Compound  Space group  Case  Functional  Remark  Result  measured
BaAuBiSe₃  P2₁/m  -  GGA-PBEsol  -  lattice constant a 8.649 Å; lattice constant b 4.246 Å; lattice constant c 9.359 Å; density 7.747 g/cm³; mean distance to the nearest neighbour 2.853 Å; β of the conventional cell 103.3 °  -
Ba₂SrTaO₆  P2₁/c  F-for-O substitution (FO) (site 2 of 3), 1/24 substitution  r²SCAN  -  lattice constant a 6.157 Å; lattice constant b 6.157 Å; lattice constant c 10.58 Å; mean distance from the doped site to its nearest neighbour 2.269 Å; change in volume per atom -0.002 %  -
monoclinic ZrMo₂O₈  C2/c  -  r²SCAN  -  lattice constant a 11.48 Å; lattice constant b 7.919 Å; lattice constant c 7.480 Å  a = 11.424, b = 7.93, c = 7.461 Å (single crystal, 293 K, single-crystal X-ray diffraction, on the paper's own axes)
NaLiSeO₄  I4̄  -  HSE06  -  lattice constant a 5.240 Å; lattice constant c 7.669 Å  -
MnAlB  C2/m  -  r²SCAN  -  lattice constant a 7.531 Å; lattice constant b 2.928 Å; lattice constant c 5.599 Å; density 4.990 g/cm³; mean distance to the nearest neighbour 1.981 Å; β of the conventional cell 91.42 °  -
HfSe3  P21/m  Bi substituting for Se (site 2 of 3), 1 in 24  r²SCAN+D3(BJ)  -  lattice constant a 5.279 Å; lattice constant b 3.704 Å; lattice constant c 9.621 Å; mean distance from the doped site to its nearest neighbour 2.707 Å; change in volume per atom -1.170 %  -
In6GaN2As5  Cm  -  r²SCAN  -  lattice constant a 7.009 Å; lattice constant b 4.046 Å; lattice constant c 23.52 Å  -
SrCuAs  P63/mmc  -  r²SCAN  -  lattice constant a 4.247 Å; lattice constant c 8.569 Å  a = 4.273 Å (X-ray diffraction)
VCo3  Pm-3m  Nb substituting for V, 1 in 8  r²SCAN  -  lattice constant a 3.493 Å; mean distance from the doped site to its 12 nearest neighbours 2.518 Å; change in volume per atom 1.454 %  -
BaGe2  Pnma  -  HSE06  -  lattice constant a 9.179 Å; lattice constant b 6.842 Å; lattice constant c 11.68 Å  -
Hf₄SnC₂Se  P6̄m2  -  r²SCAN  -  lattice constant a 3.388 Å; lattice constant c 13.38 Å  -
PdTaF₆  -  2D sheet  r²SCAN  -  lattice constant a 5.011 Å; lattice constant b 5.840 Å; height between the outermost atoms 3.085 Å  -
Co₄Pt₃Pd  P4/mmm  Ir-for-Pt substitution (IrPt) (site 1 of 2), 16.7% Ir substitution  GGA-PBEsol  -  lattice constant a 2.652 Å; lattice constant c 14.59 Å; mean distance from the doped site to its 12 nearest neighbours 2.615 Å; change in volume per atom -0.434 %  -
Ba₂CrNbO₆  Fm3̄m  -  HSE06  not the ground state  lattice constant a 8.028 Å; density 6.619 g/cm³; mean distance to the nearest neighbour 2.163 Å; mean distance from Ba to its 12 nearest neighbours 2.838 Å  a = 8.055 Å (powder, Rietveld refinement)
La₃Al₄Si₆  P3̄m1  -  r²SCAN  -  lattice constant a 4.193 Å; lattice constant c 18.59 Å  -
BaCO₃  Imm2  -  r²SCAN  -  lattice constant a 4.129 Å; lattice constant b 7.193 Å; lattice constant c 5.411 Å  -
Ag₆Cu  I4/mmm  -  r²SCAN  -  lattice constant a 2.899 Å; lattice constant c 27.39 Å  -
Tl₂HgGeTe₄  I4̄2m  -  HSE06  -  lattice constant a 8.565 Å; lattice constant c 7.181 Å; density 7.518 g/cm³; mean distance to the nearest neighbour 2.879 Å; shortest distance between two atoms 2.610 Å  a = 8.357, c = 7.068 Å (tetragonal)
CrB-type YSi  -  Hf-for-Y substitution (HfY), 1/16 substitution  r²SCAN  -  lattice constant a 4.251 Å; lattice constant b 10.51 Å; lattice constant c 3.830 Å; mean distance from the doped site to its 7 nearest neighbours 2.918 Å; change in volume per atom -1.594 %  -
V3CrMn  C2/c  Cd substituting for Mn, 1 in 6  r²SCAN  -  lattice constant a 4.118 Å; lattice constant b 14.69 Å; lattice constant c 4.116 Å; mean distance from the doped site to its 8 nearest neighbours 2.629 Å; change in volume per atom 2.718 %  -
Zr₄PtCu  P4/mmm  Al-for-Pt substitution (AlPt), 1/4 substitution  r²SCAN  -  lattice constant a 3.237 Å; lattice constant c 11.37 Å; mean distance from the doped site to its 8 nearest neighbours 2.945 Å; change in volume per atom 0.673 %  -
Y₃Al₄Ge₂  P31m  -  r²SCAN  -  lattice constant a 7.105 Å; lattice constant c 4.173 Å  -
CoNiTe₄  C2/m  -  GGA-PBEsol  -  lattice constant a 12.31 Å; lattice constant b 3.800 Å; lattice constant c 6.587 Å; density 8.003 g/cm³; mean distance to the nearest neighbour 2.524 Å; β of the conventional cell 122.3 °  -
PtSbSe  P3m1  -  r²SCAN  -  lattice constant a 3.915 Å; lattice constant c 4.986 Å  -